| Compound | Space group | Case | Functional | Remark | Result | experiment |
|---|---|---|---|---|---|---|
| NaAlSiSe4 | I-4 | - | SevenNet-0 (machine-learned potential) | - | elastic constant C44 14.36 GPa; Poisson's ratio (Hill average) 0.305; longitudinal speed of sound in a polycrystal 3.275 km/s; transverse speed of sound in a polycrystal 1.734 km/s; elastic Debye temperature 192.4 K | - |
| hexagonal Br3RbTi | P63/mmc | biaxially strained by -2.4% in the (11-20) plane, cell otherwise fixed | DFT-r2SCAN | doubtful: the k-mesh, or the interpolation on it, may be too coarse | magnetic moment 0.28 μB/atom | - |
| rhombohedral AlO6Sc2Y | R-3 | - | SevenNet-0 (machine-learned potential) | - | lowest optical phonon at the zone centre (negative if imaginary) 142.2 cm⁻¹ | - |
| tetragonal BaCu2O2 | I41/amd | uniaxial strain ε = +3% along [001] | DFT-PBEsol | - | volume 16.2 Å³/atom | unstrained BaCu2O2 (I41/amd): volume 16.48 Å³/atom (diffraction) |
| monoclinic Co2FeNiPt4 | P2/m | - | DFT-r2SCAN | - | density of states within about 0.2 eV of the Fermi level 0.760 states/eV per atom; spin polarisation near the Fermi level -61.80 %; largest spin moment on one atom 3.251 μB | - |
| CF2OS | P21/c | -0.75% biaxial strain in the (010) plane | HSE06+D3 | - | lattice constant a 5.764 Å; lattice constant b 9.394 Å; lattice constant c 6.645 Å; density 2.010 g/cm³; mean distance to the nearest neighbour 1.381 Å; shortest distance from C to its first shell of neighbours 1.188 Å | - |
| tetragonal CSe2 (carbon diselenide) | P42/mnm | pressure: 1 GPa | rVV10 | - | lowest optical phonon at the zone centre (negative if imaginary) 41.61 cm⁻¹ | - |
| CaLaGdCu6 | P6/mmm | - | HISS | doubtful: it includes the strain energy of another functional's geometry | energy relative to the P-6m2 order 0.203 meV/atom | - |
| monoclinic C4H3ClN2 | P21/c | - | PET-MAD-S 1.6+D3(BJ) (machine-learned potential) | - | formation energy -0.01 eV/atom | - |
| Pt7Ag | Fm-3m | - | PET-OMat-S (machine-learned potential) | - | bulk modulus 224 GPa | - |
| trigonal N3TiVZr | P-3m1 | P-3m1 configuration, 0% heteroatomic pairs | DFT-r2SCAN | - | calculated band gap 0.00 eV | - |
| InSiTe3 | - | ultrathin sheet, biaxially strained in plane by -1.5% | DFT-r2SCAN | - | calculated band gap 1.12 eV | - |
| Ba2Pd2Al | Fdd2 | - | PET-OMat-S (machine-learned potential) | - | lowest optical phonon at the zone centre (negative if imaginary) 20.75 cm⁻¹ | - |
| orthorhombic Ba3O9Ti2Zr | Pmm2 | - | DFT-PBEsol | doubtful | hole mass (harmonic mean over directions) 1.286 m_e | - |
| tetragonal Al3Co4W | I4/mmm | - | DFT-PBEsol | - | calculated band gap 0.00 eV | - |
| Pt3Cu4 | R3m | +1.5% biaxial strain in the (10-10) plane | PET-OMAD-S (machine-learned potential) | - | volume 13.4 Å³/atom | - |
| AlB2-type TiU2 | - | - | DFT-r2SCAN | - | lattice constant a 4.750 Å; lattice constant c 2.784 Å; density 16.00 g/cm³; mean distance to the nearest neighbour 2.756 Å | a = 4.828, c = 2.847 Å (hexagonal), density 15.22 g/cm³ |
| tetragonal HfZn | P4/nmm | - | DFT-PBEsol | - | density of states within about 0.2 eV of the Fermi level 0.612 states/eV per atom; mean Fermi velocity 4.071 10⁵ m/s; shear modulus (Hill average) 56.36 GPa; Young's modulus (Hill average) 144.9 GPa; elastic constant C11 180.2 GPa; elastic constant C12 61.05 GPa | - |
| trigonal CuNiRu4 | P3m1 | - | r²SCAN+rVV10 | - | volume 12.8 Å³/atom | - |
| TiSn3SSe7 | P3m1 | +1.5% biaxial strain in the (0001) plane | HSE06+D3 | - | calculated band gap 0.91 eV | - |
| monoclinic NiS4Zr2 | Cm | uniaxial strain ε = -4.5% along [010] | DFT-r2SCAN | - | volume 18.9 Å³/atom | - |
| TaCrIrNi | Pmmm | - | DFT-r2SCAN | - | magnetic moment 0.57 μB/atom | - |
| tetragonal HfPt2 | I4/mmm | - | DFT-PBEsol | without LO-TO splitting | highest zone-center phonon 153 cm-1 | - |
| tetragonal InOTe2Y | P4/nmm | - | MACE-MPA-0 (machine-learned potential) | - | formation energy -1.63 eV/atom | - |
| tetragonal ordered Hf0.75Zr0.25O2 | P-4m2 | (001) plane strained biaxially by -3% | DFT-PBEsol | - | electron effective mass 0.99 m_e | - |
| trigonal ordered Mo0.5W0.5S1.25Te0.75 | P3m1 | - | HSE06+D3(BJ) | - | volume 18.8 Å³/atom | - |
| monoclinic CdHfMgZn | Cm | - | DFT-r2SCAN | - | density of states within about 0.4 eV of the Fermi level 0.378 states/eV per atom; energy relative to the Pmmm order -12.87 meV/atom | - |
| rhombohedral Li2GeF6 (lithium hexafluorogermanate) | R3 | - | PBEsol+D3 | - | volume 10.7 Å³/atom | Li2GeF6 (P321): volume 10.48 Å³/atom (diffraction) |
| Li2TiF6 | P42/mnm | +2.4% biaxial strain in the (100) plane | GW (G0W0@r²SCAN) | doubtful: the cell may not be fully relaxed | calculated smallest direct gap 8.803 eV | - |
| monoclinic MoAs2 (molybdenum diarsenide) | C2/m | (010) plane strained biaxially by -2% | DFT-HSE06 | - | density of states within about 0.2 eV of the Fermi level 0.230 states/eV per atom | - |
| tetragonal CrMo4Si3 | I4/mcm | - | SCAN | - | density of states within about 0.4 eV of the Fermi level 0.649 states/eV per atom | - |
| rhombohedral FeO6Sb2Sr | R3 | using the CaFeSb2O6 cell parameters | PBEsol+SOC | - | largest spin moment on one atom 3.603 μB; largest orbital moment on one atom, in size 0.051 μB | - |